Calculated properties

| formula | space group | case | theory | V/N [Å^3/atom] | expt. |
|---|---|---|---|---|---|
| monoclinic ordered Ta0.5Nb0.5AsSb0.25P0.75 | Cm | -1.5% biaxial strain in the (010) plane | SevenNet-l3i5 (machine-learned potential) | 17.8 | - |
| pyrite-type platinum diantimonide | Pa-3 | - | GGA-PBE | 23.8 | volume = 22.28 Å³/atom (diffraction) |
| hexagonal AlBi3Sc2 | P-6m2 | - | optB88-vdW | 28.3 | - |
| tetragonal Co4DyP2 | P42/mnm | - | GGA-PBE | 12.6 | - |
| orthorhombic titanium orthosilicate | Cmmm | +1.6% biaxial strain in the (010) plane | PET-OMat-S (machine-learned potential) | 9.6 | - |
| rhombohedral ordered Ge1.5Si1.5N4 | R3 | -1% biaxial strain in the (10-10) plane | GGA-PBEsol | 10.3 | - |
| hexagonal Laves phase Os2Zr | - | - | GGA-PBEsol | 16.4 | volume = 16.57 Å³/atom (diffraction) |
| orthorhombic ordered Hf0.25Ti0.75Si0.5Ge0.5 | Pmm2 | - | GGA-PBE | 16.3 | - |
| half-Heusler ScPtSb | F-43m | - | r²SCAN | 21.4 | - |
| LiCuBr2 | P-4m2 | - | r²SCAN+D3(BJ) | 22.3 | - |
| tetragonal GaNaS2 | I4/mcm | - | PET-OMat-S (machine-learned potential) | 20.8 | - |
| cubic AuIn | Pm-3m | - | PBE+D3 | 20.7 | - |